Simulation summary

Compound, Space group, Case, observed, Theory, Remark, Result
Cu2TlInS4, I-4, "Cd substituting for In, 1 in 4", -, HSE, doubtful: it includes the strain energy of another functional's geometry, substitutional energy 0.92 eV
Y6ZnSe5(010) surface, C2/m, 12.1 Å thick film, -, GGA-PBEsol, -, surface energy per unit area 0.99 J m-2
WSSe, Pnma, "nanosheet, 3-layer", "WSSe (alloy, P63/mmc): optical gap = 1.77 eV (1 layer, micro-photoluminescence peak)", rVV10, -, calculated min. direct gap 1.427 eV
LaInO, P4/nmm, -, -, SevenNet-0 (machine-learned potential), -, heat of formation -2.17 eV/atom